Computed values

compound  space group  case  lab value  theory  remark  result
ordered Sn₀.₃₇₅Si₀.₆₂₅  No. 160  In dopant on a Sn site (InSn) (site 1 of 3), 1 out of 12  -  DFT (r2SCAN)  -  substitution energy 0.4 eV
ordered Mg₀.₅Cd₀.₂₅Zn₀.₂₅O  No. 6  -  -  DFT-PBEsol  -  lattice constant a 5.314 Å; lattice constant b 3.323 Å; lattice constant c 5.841 Å; β of the conventional cell 90.42 °
ordered In₀.₇₅Ga₀.₂₅P  No. 215  -  In0.75Ga0.25P (P63mc): band gap 1.6 eV (nanostructure, 10 K, photoluminescence assigned to band-to-band emission)  DFT-PBEsol  -  calculated widest gap near the Fermi level 0.768 eV; calculated gap between filled and empty levels 0.768 eV
Ga4Te2SeS  -  sheet  -  DFT-PBEsol  doubtful  ionization energy 5.6 eV
ordered Ga₀.₇₅Al₀.₂₅As (112̄0) surface  No. 156  8.0 Å thick layer  -  HSE06@PBE  -  ionization energy 5.6 eV
cubic trivanadium silicide  -  Zn dopant on a Si site (Zn_Si), 25% Zn-doped  -  DFT-PBEsol  doubtful  density of states within about 0.4 eV of the Fermi level 1.248 states/eV per atom
CaF2-type cobalt disilicide  -  neutral Si vacancy (VSi), periodic cell with 24 atoms  -  BLYP  -  density of states within about 0.4 eV of the Fermi level 0.437 states/eV per atom
MoVTaO₈  -  2D sheet  -  PW91  doubtful: it includes the strain energy of another functional's geometry  formation energy -2.3 eV/atom